Calculated properties

LDA run on 4H-NbSe2 in P-6m2, sheet, 2 layers finished: N(E) within ~0.2 eV of E_F = 0.908 states/eV per atom
PET-MAD-S 1.6 (machine-learned potential) run on Cd2HgZn2S5 (cadmium mercury zinc sulfide) in R3m, rhombohedral finished: lowest zone-center optical phonon frequency (negative if imaginary) = 20.98 1/cm
LDA run on Ga4Se2STe3 in Cm, monoclinic (remark: doubtful: it includes the strain energy of another functional's geometry) finished: ΔE_f = -0.26 eV atom⁻¹
PBE run on TiMoSi2 (titanium molybdenum silicide) in Pmn2_1, orthorhombic, (100) face, 5.9 Å slab finished: mean nearest-neighbour (NN) spacing = 2.457 angstrom, slab thickness between the outermost nuclei = 4.155 angstrom, shortest interatomic contact = 2.417 angstrom
PBE+D3(BJ) run on VW2NbS8 in Pmm2, As substituting for S (next to 2 Nb and 1 W), 12.5% As finished: length of lattice vector a = 3.123 angstrom, unit-cell parameter b = 12.09 angstrom, lattice constant c = 5.563 angstrom, average distance from the impurity site to the 3 nearest atoms = 2.678 angstrom, relative variation of the volume per atom = 0.263 %
LDA run on Ag6Cr2O8BrCl in P4mm, tetragonal (remark: doubtful) finished: direction-averaged hole mass m_h (harmonic mean) = 0.979 mₑ
PBEsol run on W3Ge2Si4 in C2/m, Ga substituting for Si (next to 1 Ge, 4 Si and 5 W), 12.5% Ga finished: N(E) within ~0.4 eV of E_F = 0.219 states/eV per atom
PBE run on NaCl-type LaN finished: length of lattice vector a = 5.305 angstrom, ρ_calc = 6.803 g/cm^3, mean nearest-neighbour (NN) spacing = 2.653 angstrom, N–neighbour distance averaged over the 6 closest atoms = 2.653 angstrom; vs expt.: a = 5.28 Å (rock-salt), density = 6.85 g/cm³ (cubic, theoretical density)
PBEsol run on In5GaAs2PSb3 in Pm, monoclinic finished: computed energy gap = 0.00 eV
PBEsol run on Li-Ag-Pb compound Li2AgPb, (110) surface slab, around 9 Å in thickness finished: N(E) within ~0.2 eV of E_F = 0.386 states/eV per atom
PET-OMAD-S (machine-learned potential) run on ordered Ge0.8Si0.2 in C2/m, monoclinic finished: volume = 22.1 Å³ per atom
PBE+D3(BJ) run on In2SeS in P-3m1, sheet, 2 layers finished: mean nearest-neighbour (NN) spacing = 2.598 angstrom, thickness excluding van der Waals radii = 13.44 angstrom, average spacing between neighboring layers = 8.072 angstrom
PBE run on TaPbS2 in P63/mmc, neutral Ta interstitial, 32-atom cell finished: N(E) within ~0.4 eV of E_F = 0.317 states/eV per atom
PBE run on vacancy-ordered double perovskite Rb2SnBr6, Pb_{Sn}, 1 of 4 replaced finished: substitution energy E_sub = 1.23 eV
SevenNet-0 (machine-learned potential) run on cassiterite (SnO2), neutral V_{Sn}, oxygen-rich, 24 atoms/cell finished: ΔE_f = 6.57 eV
PBEsol run on baddeleyite-type NbNO in P21/c finished: length of lattice vector a = 4.952 angstrom, unit-cell parameter b = 5.017 angstrom, lattice constant c = 5.168 angstrom, ρ_calc = 6.455 g/cm^3, mean nearest-neighbour (NN) spacing = 2.004 angstrom, conventional unit-cell parameter β = 99.96 degrees; vs expt.: a = 4.97, b = 5.033, c = 5.193 Å (298 K, X-ray diffraction, on the paper's own axes)
r²SCAN run on Mo3Ag2 in C2/m finished: N(E) within ~0.2 eV of E_F = 0.586 states/eV per atom
r²SCAN run on In4N3P in Pmm2, orthorhombic, Hg_{In} (next to 4 N), Hg doping level: 6.25% finished: length of lattice vector a = 3.630 angstrom, unit-cell parameter b = 7.478 angstrom, lattice constant c = 5.272 angstrom, average distance from the impurity site to the 4 nearest atoms = 2.356 angstrom, relative variation of the volume per atom = 0.724 %
HSE06@PBE run on hexagonal K3Sb, (0001) face, 21.4 Å slab finished: electron affinity (EA) = 1.74 eV; vs expt.: K3Sb (hexagonal, P63/mmc): electron affinity = 1.6 eV (n-type photocathode)
HSE06 run on BiTeCl in P6_3mc, hexagonal, neutral Bi_{i}, -1% biaxial epitaxial strain on (0001) (ordered-phase indexing), 24-atom simulation cell finished: computed highest occupied to lowest unoccupied eigenvalue gap = 0.361 eV, total spin magnetic moment of the cell = 0.999 Bohr magnetons, maximum local spin moment = 0.394 Bohr magnetons
PET-MAD-S 1.6 (machine-learned potential) run on SnCN2H5I2Br in Pm finished: volume = 20.5 Å³ per atom
r2SCANh run on InGa2Al2As5 (indium gallium aluminum arsenide) in R3m, rhombohedral, Ge_{As} (next to 4 Al), Ge doping level: 20% (remark: doubtful: the step to a band edge, which was taken from another method's bands, may not hold here) finished: computed highest occupied to lowest unoccupied eigenvalue gap = 0.000 eV
rVV10 run on CoPd5I2 (cobalt palladium iodide) in I4/mmm, tetragonal finished: N(E) within ~0.2 eV of E_F = 1.093 states/eV per atom, spin polarisation in the vicinity of the Fermi level = -38.67 %, maximum local spin moment = 2.333 Bohr magnetons
LDA run on NaAuO2 in C2/m, (100) surface, 6.0 Å film (remark: doubtful: it includes the strain energy of another functional's geometry) finished: surface energy σ = 0.33 J m-2
PBE run on Li4CaCdGe2 (lithium calcium cadmium germanide) in R-3m, rhombohedral, Sc_{Ca}, 1 of 4 replaced finished: N(E) within ~0.4 eV of E_F = 0.268 states/eV per atom
r²SCAN run on Mg2AsH in P4/mmm, tetragonal finished: N(E) within ~0.4 eV of E_F = 0.039 states/eV per atom
PBEsol+D3(BJ) run on ordered CdS0.5Se0.5 in P3m1, trigonal, (11-20) face, 4.3 Å slab finished: ionisation energy = 6.06 eV
PBEsol run on TaNbC2 in P4/mmm, (110) surface, 8.9 Å film finished: E_vac − E_F = 3.56 eV
PBEsol run on KLaTi2O6 (potassium lanthanum titanium oxide) in I-42m, tetragonal finished: electron effective mass = 1.03 mₑ
HSE06@PBE run on 3R-WS2 in R3m, sheet, 1 layer finished: ionisation energy = 5.87 eV; vs expt.: WS2 (R3m): ionisation energy = 5.74 eV (film, 1 layer)
AM05 run on ordered Na2S0.5Se0.5 in P4/mmm, tetragonal, (101) face, 11.5 Å slab finished: surface energy σ = 0.24 J m-2
PBEsol run on GeSiN2O in P2_1, monoclinic finished: length of lattice vector a = 5.372 angstrom, unit-cell parameter b = 4.988 angstrom, lattice constant c = 5.388 angstrom, conventional unit-cell parameter β = 116.7 degrees